{"compound": "RuNiGe₄", "space_group": "Fmmm", "system": "neutral missing germanium atom, calculated in a cell of 24 atoms", "method": "r2SCAN", "density of states within about 0.4 eV of the Fermi level [states/eV per atom]": 0.404}
{"compound": "Ca₂RhAgN", "space_group": "P4/mmm", "method": "HSE06", "elastic constant C33 [GPa]": 327.1, "elastic constant C44 [GPa]": 31.79, "Poisson's ratio (Hill average)": 0.268, "longitudinal speed of sound in a polycrystal [km/s]": 5.090, "transverse speed of sound in a polycrystal [km/s]": 2.867, "elastic Debye temperature [K]": 353.4}
{"compound": "Hf₃S₄Se₂", "space_group": "P31m", "system": "neutral native sulfur interstitial, calculated in a cell of 27 atoms", "method": "rVV10", "calculated widest gap near the Fermi level [eV]": 0.945, "calculated gap between filled and empty levels [eV]": 0.945}
{"compound": "Z phase (TaCrN)", "method": "PBEsol", "density of states within about 0.4 eV of the Fermi level [states/eV per atom]": 0.364, "shear modulus (Hill average) [GPa]": 188.3, "Young's modulus (Hill average) [GPa]": 473.4, "elastic constant C11 [GPa]": 613.1, "elastic constant C12 [GPa]": 276.5, "elastic constant C13 [GPa]": 150.8}
{"compound": "V7Ru", "space_group": "I4/mmm", "system": "(100) surface, 8.4 Å film", "method": "PBEsol", "work function [eV]": 4.78}
{"compound": "TiCr2", "space_group": "Fd-3m", "system": "Mo substituting for Cr, 1 in 16", "method": "AM05", "density of states within about 0.4 eV of the Fermi level [states/eV per atom]": 0.685}
{"compound": "(100) Ti₂NiZn₅ surface", "space_group": "I4/mmm", "system": "5.7 Å thick film", "method": "HSE06", "calculated band gap [eV]": 0.00}
{"compound": "InPO₄", "space_group": "I4₁/amd", "system": "tin-for-indium substitution, site fraction 1/6", "method": "r2SCAN", "lattice constant a [Å]": 6.731, "lattice constant c [Å]": 5.919, "mean distance from the doped site to its 8 nearest neighbours [Å]": 2.303, "change in volume per atom [%]": 1.550}
{"compound": "LaCoIr", "space_group": "Imma", "system": "platinum-for-cobalt substitution, x_Pt = 25%", "method": "optB88-vdW", "density of states within about 0.4 eV of the Fermi level [states/eV per atom]": 0.955}
{"compound": "Au₂Ag", "space_group": "I4₁/amd", "system": "neutral missing gold atom (next to 6 Ag and 6 Au), calculated in a cell of 24 atoms", "method": "HSE06", "density of states within about 0.4 eV of the Fermi level [states/eV per atom]": 0.267}
{"compound": "Ag₆InSb", "space_group": "P-6m2", "system": "magnesium-for-silver substitution (site 1 of 2), site fraction 1/18", "method": "PBEsol", "density of states within about 0.4 eV of the Fermi level [states/eV per atom]": 0.296}
{"compound": "K₂P₃", "space_group": "Fddd", "system": "neutral missing potassium atom (10-fold site), calculated in a cell of 40 atoms", "method": "TASK", "net spin moment of the cell [μB]": 1, "largest spin moment on one atom [μB]": 0.087}
{"compound": "(001) KTlCl₄ surface", "space_group": "I4₁/a", "system": "11.3 Å thick film", "method": "PBEsol+D3(BJ)", "remark": "doubtful: it includes the strain energy of another functional's geometry", "surface energy [J/m2]": 0.26}
{"compound": "Bi₁₀Te₃", "space_group": "R-3m", "system": "neutral bismuth-on-tellurium antisite (6-fold site), 52-atom supercell, Bi-rich conditions", "method": "r2SCAN", "remark": "doubtful: it includes the strain energy of another functional's geometry", "defect formation energy [eV]": 0.34}
{"compound": "Y₂RuCoSi₂", "space_group": "P-4m2", "system": "neutral missing yttrium atom, relative to the pure elements, supercell of 24 atoms", "method": "PET-OMat-S (machine-learned potential)", "defect formation energy [eV]": 2.93}
{"compound": "Ta₃RhCo₈", "space_group": "P2/m", "system": "niobium-for-tantalum substitution (next to 10 Co and 2 Rh), site fraction 1/6", "method": "HSE06", "substitution energy [eV]": 0.37}
{"compound": "Sr₄Sb₂N", "system": "(100)-oriented film, ca. 10 Å thick, in the ordered crystal's own setting, outermost Sb sites occupied by As", "method": "r2SCAN", "density of states within about 0.2 eV of the Fermi level [states/eV per atom]": 1.042}
{"compound": "MgMnAu₂", "space_group": "P4/mmm", "method": "OFR2", "density of states within about 0.2 eV of the Fermi level [states/eV per atom]": 0.389, "mean Fermi velocity [10⁵ m/s]": 8.111, "spin polarisation near the Fermi level [%]": -27.00, "largest spin moment on one atom [μB]": 3.975}
{"compound": "HgGaTeI", "system": "cadmium-for-gallium substitution in a sheet, site fraction 1/9", "method": "r2SCAN", "net spin moment of the cell [μB]": 1, "largest spin moment on one atom [μB]": 0.152}
{"compound": "Ti4Co2Al5", "space_group": "P2/m", "method": "HSE06", "energy of formation [eV/atom]": -0.36}
{"compound": "(100) Cs₂CuAuI₆ surface", "space_group": "I4/mmm", "system": "12.1 Å thick film", "method": "r2SCAN", "electron affinity [eV]": 5.14}
{"compound": "PbVO₃Cl", "space_group": "Pnma", "method": "DD-RSH-CAM", "calculated widest gap near the Fermi level [eV]": 4.146, "calculated gap between filled and empty levels [eV]": 4.146, "measured": "band gap 2.25 eV (powder, diffuse reflectance)"}
{"compound": "LaBiFe₂O₆", "space_group": "R32", "method": "HSE06", "remark": "doubtful: it includes the strain energy of another functional's geometry", "energy of formation [eV/atom]": -2.03}
{"compound": "(010) CoNi₅ surface", "space_group": "Cmmm", "system": "10.4 Å thick film", "method": "PBEsol+DMFT", "largest lasting moment of a d shell in the paramagnet [μB]": 1.328, "largest instantaneous moment of a d shell [μB]": 1.758, "mass enhancement of the quasiparticles": 3.152}